Calculated properties

## CrNiIrPt (Pmmm, orthorhombic)
PBEsol results
net magnetic moment: 0.4 μB/atom

## CuCd2InS4 (I-42m)
HISS results
elastic Debye temperature: 260.8 K

## WSeTe (Pm, monoclinic)
SCAN results
calculated band gap: 1.2 eV

## ScZn2In (P4/mmm, tetragonal)
LDA results
density of states within about 0.2 eV of the Fermi level: 0.592 states/eV per atom
mean Fermi velocity: 5.733 10⁵ m/s

## ordered ZnSe0.25S0.5Te0.25 (I-4, tetragonal)
Stillinger-Weber (force field) results
shear modulus (Hill average): 34.97 GPa
Young's modulus (Hill average): 91.81 GPa
highest zone-centre vibration of the computed cell: 436.5 cm⁻¹
energy of mixing from Zn4Se3Te and Zn4S3Te in the I-42m structure: -0.059 meV/atom
Poisson's ratio (Hill average): 0.313
longitudinal speed of sound in a polycrystal: 5.149 km/s

## YNiHgGe2 (I-4m2, tetragonal), under biaxial strain of +2.25% in the (001) plane, other dimensions fixed
r2SCAN results
remark: without LO-TO splitting
highest zone-center phonon frequency: 254 cm-1

## ZrTaSi (I4/mmm, tetragonal), +3% [001]/[100] shear strain
r2SCAN results
mean distance to the nearest neighbour: 2.737 Å
shortest distance from Si to its first shell of neighbours: 2.709 Å
longest distance from Si to its first shell of neighbours: 2.811 Å

## NbIr (P4/mmm)
r2SCAN results
volume: 16 Å³/atom
measured: volume 15.68 Å³/atom (diffraction)

## InB3As4 (P-4m2)
BEEF-vdW results
formation energy: 0.2 eV/atom

## CsScCdBr6 (P312, trigonal), keeping the CsScCdCl6 lattice
r2SCAN results
calculated smallest direct gap: 3.504 eV

## ordered Cd0.4Zn0.6S0.2Se0.8 (R3m, rhombohedral)
HSE06 results
lowest optical phonon at the zone centre (negative if imaginary): 29.95 cm⁻¹

## 15R-ZnS (R3m, rhombohedral), -1.5% [1-100] uniaxial strain
PBEsol results
remark: without LO-TO splitting
highest zone-center phonon frequency: 340 cm-1
measured: unstrained ZnS (F-43m): highest zone-centre phonon 277 cm⁻¹ (Raman scattering at room temperature)

## SrAg2Te2 (I4/mmm, tetragonal)
PBEsol results
bulk modulus: 50 GPa

## FeBe3 (P4/mmm, tetragonal)
r2SCAN results
remark: not the ground state
density of states within about 0.4 eV of the Fermi level: 0.343 states/eV per atom
largest spin moment on one atom: 1.698 μB

## BaSnSSe (Pmm2, orthorhombic)
r2SCAN results
formation energy: -1.4 eV/atom

## Al2CO (I-42d, tetragonal)
HSE06 results
remark: doubtful: it includes the strain energy of another functional's geometry
energy relative to the R-3m structure: 22.95 meV/atom